First-principles data

When CeB6 in No. 221 is calculated with DFT-PBEsol, the lattice constant a is 4.090 Å, the density is 4.975 g/cm³ and the mean distance to the nearest neighbour is 1.819 Å. Measurements on CeB6 (Pm-3m) find a = 4.129 Å (cubic) and a density of 4.798 g/cm³ (X-ray density, nominal MB6, X-ray lattice constants).
We ran MACE-MPA-0 (machine-learned potential) on perovskite MgGeO3 in Pnma (+1.5% uniaxial strain along [001]) and found that its volume is 9.6 Å³ per atom. In experiments on unstrained MgGeO3 (C2/c), the volume is 10.88 Å³/atom (293 K, diffraction).
When marcasite-type FeSe2 in No. 58 (+3% uniaxial strain along [001]) is calculated with DFT-PBE (remark: doubtful; without LO-TO splitting), the top optical phonon is 301 cm⁻¹.
When Mg7Li in P-6m2 (-1.5% biaxial strain in the (0001) plane) is calculated with PBE+D4, the density of states within about 0.2 eV of the Fermi level is 0.389 states/eV per atom, the energy relative to the unstrained cell is 2.677 meV/atom and the mean in-plane stress, positive in tension is -1.263 GPa.
When NbPtSi2 in No. 47 is calculated with DFT (LDA), the density of states within about 0.2 eV of the Fermi level is 0.568 states/eV per atom and the mean Fermi velocity is 4.963 10⁵ m/s.
When Pb2ZrSnO6 in No. 123 (at 16 GPa) is calculated with PET-OMAD-S (machine-learned potential), the volume is 12.7 Å³ per atom.
We ran MACE-MPA-0 (machine-learned potential) on RuPtNi2Ge4 in Pm and found that its shear modulus (Hill average) is 51.03 GPa, its Young's modulus (Hill average) is 136.1 GPa, its Poisson's ratio (Hill average) is 0.333, its longitudinal speed of sound in a polycrystal is 4.584 km/s, its transverse speed of sound in a polycrystal is 2.292 km/s and its elastic Debye temperature is 310.1 K.
We ran DFT-PBE on ordered Ge0.3Si0.7 in No. 160 (at 1.5 GPa) and found that its volume is 21.1 Å³ per atom.
We ran PET-OMat-S (machine-learned potential) on low cristobalite (SiO2) (at 3 GPa) and found that its lowest optical phonon at the zone centre (negative if imaginary) is 53.70 cm⁻¹.
We ran MACE-MPA-0 (machine-learned potential) on Zn2SiMoO7 in No. 8 and found that its volume is 12.7 Å³ per atom.
We ran rSCAN on TaNbC in P3m1 and found that its density of states within about 0.2 eV of the Fermi level is 0.242 states/eV per atom and its mean Fermi velocity is 3.645 10⁵ m/s.
We ran PBE+U on Eu6Pt13Al4 in No. 229 and found that its energy of formation is -0.91 eV per atom.
When rock-salt LuBi (+0.8% uniaxial strain along [111]) is calculated with DFT-r2SCAN, the volume is 29.9 Å³ per atom.
We ran PBE0@PBE on GaAlN2 in Cm and found that its calculated smallest direct gap is 5.011 eV.
We ran PET-OMat-S (machine-learned potential) on calcite-type AlBO3 in R-3c and found that its volume is 8.1 Å³ per atom. Experiment gives it a volume of 7.91 Å³/atom (diffraction).
We ran DFT-r2SCAN on YGa2N3 in No. 63 and found that its lowest optical phonon at the zone centre (negative if imaginary) is -293.3 cm⁻¹.
When CdZnSn2O6 in R3 (-2.4% biaxial strain in the (0001) plane) is calculated with GLLB-SC, the calculated smallest direct gap is 3.054 eV.
When Ga2AlSbN2As2 in No. 156 is calculated with MACE-MPA-0 (machine-learned potential), the bulk modulus is 61 GPa.
When YIn2GaO6 in R3 (+2% uniaxial strain along [1-100]) is calculated with DFT-PBE (remark: doubtful), the hole mass (harmonic mean over directions) is 1.828 m_e.
When RbNaH2 in P4/mmm is calculated with PBE0, the calculated band gap is 3.71 eV.
We ran SevenNet-0 (machine-learned potential) on Ba4ZnCdSn2 in No. 166 and found that its volume is 38.0 Å³ per atom.
When zinc-blende GaN in No. 216 is calculated with PBE+SOC, the hole mass (harmonic mean over directions) is 0.365 m_e. Experiment gives GaN (P63mc) a hole mass of 0.6 m_e (300 K).
When ScNb2VB4 in No. 1 (P1 order with 59% unlike pairs) is calculated with vdW-DF-cx (remark: doubtful: it includes the strain energy of another functional's geometry), the energy of formation is -0.72 eV per atom.
We ran DFT-PBEsol on In3AlPAs3 in No. 156 (remark: without LO-TO splitting) and found that its top optical phonon is 410 cm⁻¹.
We ran DFT-PBE on Fe2Co3PdNi2 in No. 25 and found that its lattice constant a is 3.616 Å, its lattice constant b is 3.644 Å, its lattice constant c is 7.110 Å, its density is 9.079 g/cm³, its mean distance to the nearest neighbour is 2.500 Å and its shortest distance from Co to its first shell of neighbours is 2.474 Å.
We ran DFT-PBE on MgY4ScOs2 in R-3m (at 4.5 GPa) and found that its density of states within about 0.2 eV of the Fermi level is 0.800 states/eV per atom.
When NaLaTi2O6 in No. 121 is calculated with DFT-PBE, the calculated band gap is 2.08 eV.
When GaAlAsSb in R3m (+1% biaxial strain in the (0001) plane) is calculated with DFT-PBE, the strain normal to the (0001) plane is -0.460 %.
When ScIn3Ga2P6 in Cm is calculated with DFT-PBEsol, the hole mass (harmonic mean over directions) is 0.262 m_e.
We ran DFT-r2SCAN on rock-salt NaF in No. 225 (at 9 GPa) and found that its volume is 10.7 Å³ per atom. In the lab, NaF (Fm-3m) at ambient pressure shows a volume of 12.49 Å³/atom (341 K, diffraction).
When In2GaAlN4 in No. 160 is calculated with DFT-PBEsol, the volume is 13.2 Å³ per atom.
When ordered Si0.5Ge2.5N4 in No. 6 (+1.5% biaxial strain in the (001) plane) is calculated with PET-MAD-S 1.6+D3(BJ) (machine-learned potential), the volume is 12.1 Å³ per atom.